DFT (PBEsol) gives Hg5 Mg3 S7 Se1 in P3m1, no. 156 a D_calc of 5.764 g/cm3, an avg. NN distance r_NN of 2.506 Å, a unit-cell edge length a of 4.144 Å, a c of 26.72 Å and a mean Hg-site bond distance (CN = 4) of 2.562 Å.
DFT (PBE) gives Ru3 Sc5 in P6₃/mcm, no. 193 a D_calc of 5.752 g/cm3, an avg. NN distance r_NN of 2.702 Å, a unit-cell edge length a of 7.757 Å, a c of 5.850 Å and a mean Ru-site bond distance (CN = 11) of 2.923 Å.
DFT (PBE) predicts that HfSiC2 in P-4m2 has a D_calc of 7.236 g/cm3, an avg. NN distance r_NN of 2.005 Å, a unit-cell edge length a of 3.312 Å, a c of 4.824 Å and a mean Hf-site bond distance (CN = 4) of 2.149 Å.
DFT (PBEsol) predicts that As1 Br2 Rb1 Sn2 in P6̄m2, no. 187 has a D_calc of 4.972 g/cm3, an avg. NN distance r_NN of 3.110 Å, a unit-cell edge length a of 4.194 Å, a c of 12.23 Å and a mean Rb-site bond distance (CN = 6) of 3.313 Å.
DFT (PBE) gives D019 V3Sn in P63/mmc a D_calc of 7.208 g/cm3, an avg. NN distance r_NN of 2.608 Å, a unit-cell edge length a of 5.650 Å, a c of 4.526 Å and a mean V-site bond distance (CN = 12) of 2.793 Å. As measured, it has a = 5.694, c = 4.555 Å (diffraction).
DFT-LDA predicts that Nb2 Se5 in Pmmn, no. 59 has a D_calc of 4.890 g/cm3, an avg. NN distance r_NN of 2.393 Å, a unit-cell edge length a of 4.833 Å, a length of lattice vector b of 16.02 Å, a c of 5.092 Å and an avg. 1NN shell distance (Se site) of 2.508 Å.
DFT (PBEsol) gives Ca2 Hf1 O6 Zr1 in P4/mmm, no. 123 a D_calc of 5.429 g/cm3, an avg. NN distance r_NN of 2.208 Å, a unit-cell edge length a of 4.085 Å, a c of 8.172 Å and a mean Ca-site bond distance (CN = 12) of 2.889 Å.
DFT (PBE) predicts that Al2 O5 Si1 in C2/c, no. 15 has a D_calc of 3.829 g/cm3, an avg. NN distance r_NN of 1.804 Å, a unit-cell edge length a of 9.529 Å, a length of lattice vector b of 4.735 Å, a c of 6.722 Å and a conventional-cell β of 112.1 degrees. Experimentally, Al2 O5 Si1 (β) has a density of 3.25 g/cm³.
rev-vdW-DF2 predicts that Ge2SbAlSe5 in P3m1 has a D_calc of 5.437 g/cm3, an avg. NN distance r_NN of 2.712 Å, a unit-cell edge length a of 3.910 Å, a c of 15.89 Å and an avg. 1NN shell distance (Se site) of 2.793 Å.
DFT (PBEsol) gives S2 Zr1 in P2₁/c, no. 14 a D_calc of 4.329 g/cm3, an avg. NN distance r_NN of 2.521 Å, a unit-cell edge length a of 6.042 Å, a length of lattice vector b of 6.346 Å, a c of 6.299 Å and a conventional-cell β of 99.28 degrees. Measurements on S2 Zr1 (hexagonal, P-3m1) find a density of 3.82 g/cm³ (298 K).
DFT (PBE) gives Cr1 Na1 O2 in C2/m, no. 12 a D_calc of 4.274 g/cm3, an avg. NN distance r_NN of 2.110 Å, a unit-cell edge length a of 5.130 Å, a length of lattice vector b of 3.016 Å, a c of 5.650 Å and a conventional-cell β of 108.0 degrees.
DFT (PBE) predicts that L12 ScPt₃ in Pm3̄m, no. 221 has a D_calc of 16.29 g/cm3, an avg. NN distance r_NN of 2.832 Å, a unit-cell edge length a of 4.005 Å and a mean Pt-site bond distance (CN = 12) of 2.832 Å. When it is measured, a = 3.958 Å (diffraction).
DFT (PBE) gives rock-salt MgSe in Fm3̄m, no. 225 a D_calc of 4.113 g/cm3, an avg. NN distance r_NN of 2.752 Å, a unit-cell edge length a of 5.504 Å and a mean Se-site bond distance (CN = 6) of 2.752 Å. Experiment gives it a density of 4.21 g/cm³ (rock salt) and a = 5.45 Å (rock-salt, 298 K).
rev-vdW-DF2 predicts that Cr1 Te4 W1 in P6̄m2, no. 187 has a D_calc of 8.088 g/cm3, an avg. NN distance r_NN of 2.712 Å, a unit-cell edge length a of 3.580 Å, a c of 13.80 Å and a mean Te-site bond distance (CN = 3) of 2.712 Å.
PBE+D3(BJ) gives Sn4S5Se3 in P3m1 a D_calc of 5.325 g/cm3, an avg. NN distance r_NN of 2.687 Å, a unit-cell edge length a of 3.690 Å, a c of 23.06 Å and a mean Sn-site bond distance (CN = 6) of 2.708 Å.
DFT (PBEsol) predicts that BaHgTe2 in R-3m has a D_calc of 7.154 g/cm3, an avg. NN distance r_NN of 3.182 Å, a unit-cell edge length a of 4.665 Å, a c of 21.91 Å and a mean Ba-site bond distance (CN = 6) of 3.423 Å.
r2SCAN meta-GGA predicts that Ge1 Hf1 Si1 in Fdd2, no. 43 has a D_calc of 9.235 g/cm3, an avg. NN distance r_NN of 2.662 Å, a unit-cell edge length a of 5.118 Å, a length of lattice vector b of 8.965 Å, a c of 8.754 Å and a mean Hf-site bond distance (CN = 10) of 2.844 Å.
r2SCAN meta-GGA predicts that As8 Ga7 Sb1 in Pm, no. 6 has a D_calc of 5.232 g/cm3, an avg. NN distance r_NN of 2.466 Å, a unit-cell edge length a of 6.646 Å, a length of lattice vector b of 8.117 Å, a c of 7.116 Å and a conventional-cell β of 90.60 degrees.
DFT (PBE) gives Ba1 Cl2 F2 Mg1 in R3̄m, no. 166 a D_calc of 3.252 g/cm3, an avg. NN distance r_NN of 2.644 Å, a unit-cell edge length a of 3.853 Å, a c of 32.23 Å and a mean Mg-site bond distance (CN = 6) of 2.325 Å.
DFT (PBE) gives delta′-NbN in P6₃/mmc, no. 194 a D_calc of 8.286 g/cm3, an avg. NN distance r_NN of 2.213 Å, a unit-cell edge length a of 2.982 Å, a c of 5.564 Å and a min. NN distance for Nb of 2.213 Å. As measured, it has a = 2.967, c = 5.538 Å (B8_1). As measured, NbN (fcc, Fm-3m) has a density of 8.4 g/cm³ (298 K).
DFT (PBE) gives Ag1 Al4 Cu2 Ni1 in Pmmm, no. 47 a D_calc of 6.005 g/cm3, an avg. NN distance r_NN of 2.585 Å, a unit-cell edge length a of 2.964 Å, a length of lattice vector b of 5.825 Å, a c of 6.433 Å and a mean Ag-site bond distance (CN = 14) of 2.852 Å.
DFT (PBEsol) gives Ga4AlP5 in I-4 a D_calc of 3.792 g/cm3, an avg. NN distance r_NN of 2.357 Å, a unit-cell edge length a of 8.609 Å, a c of 5.445 Å and a mean P-site bond distance (CN = 4) of 2.358 Å.
DFT (PBE) gives Cd1 Mn1 Se2 in I4₁/amd, no. 141 a D_calc of 6.214 g/cm3, an avg. NN distance r_NN of 2.751 Å, a unit-cell edge length a of 7.896 Å, a c of 11.15 Å and a mean Cd-site bond distance (CN = 6) of 2.861 Å.
DFT (PBEsol) gives B20 CoSi in P213 (-3% biaxial strain in the (001) plane) a D_calc of 7.091 g/cm3, an avg. NN distance r_NN of 2.253 Å, a minimum first-shell distance around Co of 2.253 Å, a maximum distance from Co to its first-shell neighbors of 2.722 Å and a perpendicular strain ε_⊥ along the (001) normal of 2.667 %. Experiment gives unstrained CoSi (cubic, P213) a density of 6.6 g/cm³.